In experiments on Te (P3121), the electron affinity is 4.6 eV. When the (0001) face of trigonal Te [P3₁21] (film thickness 6.0 Å) is calculated with PBE+D3(BJ), the electron affinity is 5.2 eV.
We ran PBE on a tin-on-indium substitution in InGaAsSb [P3m1] (25% Sn doping) and found that its calculated gap between filled and empty levels is 0.000 eV.
We ran PBE0 on the (100) surface of MgCoO2 [Pmn21] (6.6 Å film) (remark: not the ground state) and found that its electron affinity is 2.3 eV.
We ran PBEsol on the (100) face of CaCoNiAs₂ [I4̄m2] (film thickness 4.0 Å) and found that its mean distance to the nearest neighbour is 2.328 Å, its distance between the film's outermost nuclei is 3.088 Å and its shortest distance between two atoms is 2.222 Å.
We ran r2SCAN on an oxygen-on-nitrogen substitution (next to 3 Hf and 3 Zr) in ordered Hf₀.₂₅Zr₀.₇₅N [P6̄m2] (sublattice concentration 1/16) and found that its density of states within about 0.4 eV of the Fermi level is 0.261 states/eV per atom.
When a neutral In-on-Sc antisite (site 1 of 2) in Sc2InAlO6 [R3] (40-atom cell) is calculated with PBEsol, the calculated widest gap near the Fermi level is 3.535 eV and the calculated gap between filled and empty levels is 3.535 eV.
We ran MACE-MPA-0 (machine-learned potential) on AgTeSe₂ [I4/mmm] and found that its formation energy is 0.0 eV/atom.
Experimentally, Au3In (Pmmn) has a volume of 17.98 Å³/atom (diffraction). We ran SevenNet-0 (machine-learned potential) on Au3In [Pmmn] and found that its volume is 19 Å³/atom.
We ran PBE on the (001) face of pyrite FeS₂ [Pa3̄] (film thickness 10.6 Å) (remark: doubtful) and found that its calculated smallest direct gap is 0.644 eV.
When a (110) film of MgO (roughly 10 angstroms thick) is calculated with HSE06, the calculated smallest direct gap is 3.430 eV.
When the (11-20) surface of InAlAsSb [R3m] (4.4 Å film) is calculated with PW91, the calculated smallest direct gap is 1.593 eV.
When AlP [Cmc2₁] is calculated with PBEsol, the volume is 20 Å³/atom.